With r²SCAN+rVV10, we obtain for MnS2 in P-3m1 a rms displacement at 298 K (Mn, c) of 0.100 Å, a rms displacement at 298 K (Mn, perpendicular to c) of 0.078 Å, a rms displacement at 298 K (S, c) of 0.098 Å and a rms displacement at 298 K (S, perpendicular to c) of 0.084 Å.

With HSE06, we obtain for GdY15O24 in C2 an electronic permittivity of 3.52, a refractive index of 1.88, a birefringence of 0.001, a reflectance below the gap of 0.093 and an electronic polarisability of 65.3 Å³ per formula unit.

With r²SCAN, we obtain for ZnS in P3m1 an electronic permittivity of 5.41, an ionic permittivity of 3.06, a refractive index of 2.33, a birefringence of 0.011, a reflectance below the gap of 0.159 and an electronic polarisability of 5.56 Å³ per formula unit. Experiment gives ZnS (F-43m) a refractive index of 2.37 (at 589 nm). Experiment gives ZnS (cubic, F-43m) an electronic permittivity of 5.13. Experiment gives ZnS (wurtzite, P63mc) a size of the birefringence of 0.02.

With r²SCAN, we obtain for Ba2ZnWO6 in Fm-3m a static permittivity of 32. Measurements on Ba2ZnWO6 (Fm-3m) find a static permittivity of 29.1 (ceramic, at 6.8 GHz, sintered at 1330 C).

With r²SCAN + SOC, we obtain for electrons in LaPdSbO6 in P312 a Seebeck coefficient at 600 K (doping 1e+18 per cm³) of -769 μV/K, a Seebeck coefficient at 600 K (doping 1e+19 per cm³) of -571 μV/K, a Seebeck coefficient at 600 K (doping 1e+20 per cm³) of -374 μV/K and a Seebeck coefficient at 600 K (doping 1e+21 per cm³) of -186 μV/K.

With r²SCAN+U and HSE06, we obtain for FeAsO4 in Imma a highest polar longitudinal frequency of 990 cm-1.

With HSE06 + SOC, we obtain for holes in Mg(AsF6)2 in P-1 (remark: The holes are so heavy that they may hop rather than move in bands, which the calculation assumes) a Seebeck coefficient at 600 K (doping 1e+18 per cm³) of 918 μV/K, a Seebeck coefficient at 600 K (doping 1e+19 per cm³) of 719 μV/K, a Seebeck coefficient at 600 K (doping 1e+20 per cm³) of 521 μV/K and a Seebeck coefficient at 600 K (doping 1e+21 per cm³) of 323 μV/K.

Calculations on n-type conduction in Mg3CdTe4 in P-43m with HSE06 + SOC yield a Seebeck coefficient at 900 K (doping 1e+18 per cm³) of -432 μV/K, a Seebeck coefficient at 900 K (doping 1e+19 per cm³) of -244 μV/K and a Seebeck coefficient at 900 K (doping 1e+20 per cm³) of -113 μV/K.